{"formula": "WTiNb2O8", "sg": "Pm", "xc": "GGA-PBE", "electronic density of states near the Fermi level (within about 0.4 eV) [states/eV per atom]": 0.472}
{"formula": "TaNbCo4", "sg": "R-3m", "case": "+1.5% biaxial strain in the (0001) plane", "xc": "AM05", "electronic density of states near the Fermi level (within about 0.4 eV) [states/eV per atom]": 1.501, "spin polarisation in the vicinity of the Fermi level [%]": -6.15, "maximum site-projected spin moment [μ_B]": 0.281}
{"formula": "ordered PtNiSi₀.₅Ge₁.₅", "sg": "Pm, no. 6", "case": "biaxially strained by +3% in the (010) plane", "xc": "r²SCAN", "mean atomic volume [Å³ per atom]": 15.0}
{"formula": "SiSe2", "sg": "P42/mnm", "expt.": "SiSe2 (bulk chain structure of edge-sharing tetrahedra, Ibam): highest zone-centre phonon 515 cm⁻¹ (Raman)", "xc": "GGA-PBEsol", "remark": "without LO-TO splitting", "ω_max(Γ) [1/cm]": 401}
{"formula": "ordered W₀.₅Mo₀.₅O₃", "sg": "Pm, no. 6", "xc": "rVV10", "shortest Mo–neighbor distance in the first coordination shell [Å]": 1.686, "distance from Mo to its farthest first-shell neighbor [Å]": 2.133}
{"formula": "Mg2LaSbO6", "sg": "R-3", "xc": "WC", "remark": "doubtful: it includes the strain energy of another functional's geometry", "E_f [eV per atom]": -2.46}
{"formula": "lanthanum dibromide", "case": "freestanding sheet, isotropic in-plane strain of +1%", "xc": "GGA-PBE", "average nearest-neighbor distance [Å]": 3.068, "vertical distance between the top and bottom atoms [Å]": 3.775, "shortest La–neighbor distance in the first coordination shell [Å]": 3.068, "distance from La to its farthest first-shell neighbor [Å]": 3.068}
{"formula": "AgAlCoPt", "sg": "P4mm, no. 99", "xc": "SevenNet-l3i5 (machine-learned potential)", "bulk modulus [GPa]": 197}
{"formula": "TiWAl10", "sg": "P312", "xc": "GGA-PBE", "E_f [eV per atom]": -0.17}
{"formula": "GeS₂Sb₂Te₂", "sg": "R3m, no. 160", "case": "external pressure of 6 GPa", "xc": "rev-vdW-DF2", "mean atomic volume [Å³ per atom]": 23.6}
{"formula": "skutterudite-type NiSb₃", "xc": "GGA-PBE", "a-axis lattice constant [Å]": 9.255, "D_calc [g cm⁻³]": 7.104, "average nearest-neighbor distance [Å]": 2.590, "shortest Ni–neighbor distance in the first coordination shell [Å]": 2.590, "distance from Ni to its farthest first-shell neighbor [Å]": 2.590}
{"formula": "cubic tin dioxide", "sg": "Pa3̄, no. 205", "expt.": "SnO2 (P42/mnm): volume 11.91 Å³/atom (diffraction)", "xc": "rigid-ion Morse (force field)", "mean atomic volume [Å³ per atom]": 11.1}
{"formula": "YPtBi", "sg": "F-43m", "xc": "DFT-LDA", "E_f [eV per atom]": -1.10}
{"formula": "CoCu₂Ni", "sg": "Imm2, no. 44", "xc": "revTPSS", "net spin moment [Bohr magnetons per atom]": 0.53}
{"formula": "delta-tungsten mononitride", "sg": "P6̄m2, no. 187", "expt.": "volume 10.23 Å³/atom (diffraction)", "xc": "PET-MAD-S 1.6 (machine-learned potential)", "mean atomic volume [Å³ per atom]": 10.1}
{"formula": "Li3Ag3H5Br", "sg": "P3m1", "xc": "DFT-LDA", "E_f [eV per atom]": -0.26}